| Formula | Symmetry | System | Theory | Remark | Electron affinity [eV] | expt. |
|---|---|---|---|---|---|---|
| SnSi$_{3}$(001) surface | Cmcm, #63 | slab thickness 6.0 Å, H-passivated | r²SCAN | - | 3.26 | - |
| α-MgH$_{2}$(100) surface | P4$_{2}$/mnm, #136 | 15.6 Å slab | r2SCAN+D3(BJ)-ATM | - | 2.48 | - |
| MgCdSe$_{2}$(10$\bar{1}$0) surface | P6$_{3}$mc, #186 | 11.2 Å slab | HSE06@PBE | - | 4.35 | - |
| WMoS$_{2}$Se$_{2}$ | Cm, #8 | free-standing 2D crystal, number of layers: 3 | optB88-vdW | doubtful | 3.66 | - |
| SnGeO$_{4}$(001) surface | P$\bar{4}$2$_{1}$m, #113 | 6.1 Å slab | GGA-PBE | - | 6.44 | - |
| InSe | R3m, #160 | free-standing 2D crystal, number of layers: 2 | r²SCAN | - | 4.43 | InSe (layered, R3m): electron affinity = 4.45 eV (few layers) |
| MgHgSeTe(11$\bar{2}$0) surface | R3m, #160 | 4.4 Å slab | r²SCAN | - | 3.59 | - |
| MgCd$_{3}$S$_{2}$Te$_{2}$(11$\bar{2}$0) surface | R3m, #160 | 4.3 Å slab | r²SCAN | - | 3.33 | - |
| wurtzite ZnSe | P63mc | (10-10) surface, 6.9 Å film | GGA-PBE | - | 3.71 | ZnSe (cubic, F-43m): electron affinity = 4.09 eV |
| H$_{3}$OCl | - | S substituting for O in a sheet, 1 out of 4 | GGA-PBEsol | doubtful: it relaxed to a cell whose proportions differ from the given one's by over 8% | 1.96 | - |
| β-Ge$_{3}$N$_{4}$(0001) surface | P6$_{3}$/m, #176 | 4.6 Å slab | HSE06@PBE | - | 5.36 | - |
| KNaSe(001) surface | Pnma, #62 | 8.8 Å slab | WC | - | 1.51 | - |